{"compound": "Zr5Sb3S", "space_group": "P-31m", "system": "neutral Zr vacancy (V_Zr) (17-fold site), supercell size: 54 atoms", "method": "OFR2", "density of states N(E) averaged over approximately E_F ± 0.4 eV [states/eV per atom]": 0.566}
{"compound": "Sr3Pt7Zn2", "space_group": "C2/m", "method": "HSE06", "density of states N(E) averaged over approximately E_F ± 0.4 eV [states/eV per atom]": 0.350}
{"compound": "rock-salt HfC", "method": "TM", "density of states N(E) averaged over approximately E_F ± 0.4 eV [states/eV per atom]": 0.138}
{"compound": "Sc2Rh4Pt2B", "space_group": "I4/mmm", "system": "C-for-B substitution (C_B), sublattice concentration 1/4", "method": "r2SCAN", "density of states N(E) averaged over approximately E_F ± 0.4 eV [states/eV per atom]": 0.610}
{"compound": "L12 TiAl3", "space_group": "Pm-3m", "system": "Bi-for-Ti substitution (Bi_Ti), sublattice concentration 1/8", "method": "HSE06", "density of states N(E) averaged over approximately E_F ± 0.4 eV [states/eV per atom]": 0.450}
{"compound": "VPd11", "space_group": "Cmmm", "method": "r2SCAN", "density of states N(E) averaged over approximately E_F ± 0.4 eV [states/eV per atom]": 1.119}
{"compound": "Hf3NbCN2", "space_group": "I4mm", "system": "Ti-for-Hf substitution (Ti_Hf) (4-fold site), sublattice concentration 1/15", "method": "TM", "density of states N(E) averaged over approximately E_F ± 0.4 eV [states/eV per atom]": 0.427}
{"compound": "Ti2NbAl3", "space_group": "P-3m1", "system": "W-for-Nb substitution (W_Nb), sublattice concentration 1/6", "method": "LDA", "density of states N(E) averaged over approximately E_F ± 0.4 eV [states/eV per atom]": 0.664}
{"compound": "RhNiSiGe3", "space_group": "Cm", "method": "PBEsol", "density of states N(E) averaged over approximately E_F ± 0.4 eV [states/eV per atom]": 0.352, "mixing enthalpy with respect to R-3m RhNiSi4 and R-3m RhNiGe4 [meV/atom]": 24.29}
{"compound": "SnSi3C", "space_group": "Cm", "system": "neutral Sn vacancy (V_Sn) (4-fold site), supercell size: 30 atoms", "method": "r2SCAN", "density of states N(E) averaged over approximately E_F ± 0.4 eV [states/eV per atom]": 0.191}
{"compound": "Zr4CuC2N", "space_group": "R-3m", "system": "neutral C on the N site (C_N), supercell size: 32 atoms", "method": "PBEsol", "density of states N(E) averaged over approximately E_F ± 0.4 eV [states/eV per atom]": 0.459}
{"compound": "Ge2Si3C2", "space_group": "Cm", "system": "neutral C vacancy (V_C) (site 2 of 4), supercell size: 42 atoms", "method": "rMS-RPBEl", "density of states N(E) averaged over approximately E_F ± 0.4 eV [states/eV per atom]": 0.139}
{"compound": "La2Pd3CuAl4", "space_group": "P-4m2", "method": "HSE06", "density of states N(E) averaged over approximately E_F ± 0.4 eV [states/eV per atom]": 0.596}
{"compound": "CoNi", "space_group": "Pmmn", "experiment": "CoNi (alloy, Fm-3m): ordered moment = 1.8 μB (for Co, neutron diffuse scattering)", "method": "r2SCAN", "density of states N(E) averaged over approximately E_F ± 0.4 eV [states/eV per atom]": 0.806, "spin polarization near the Fermi level [%]": -67.54, "largest local magnetic moment (spin contribution) [μB]": 1.943}
{"compound": "FeCo5Al6", "space_group": "Cmmm", "system": "neutral Fe on the Co site (Fe_Co) (site 2 of 3), supercell size: 36 atoms", "method": "HSE03", "density of states N(E) averaged over approximately E_F ± 0.4 eV [states/eV per atom]": 0.173}
{"compound": "BiSb2Te4", "space_group": "R-3m", "system": "neutral Bi vacancy (V_Bi), supercell size: 28 atoms", "method": "rev-vdW-DF2", "density of states N(E) averaged over approximately E_F ± 0.4 eV [states/eV per atom]": 0.236}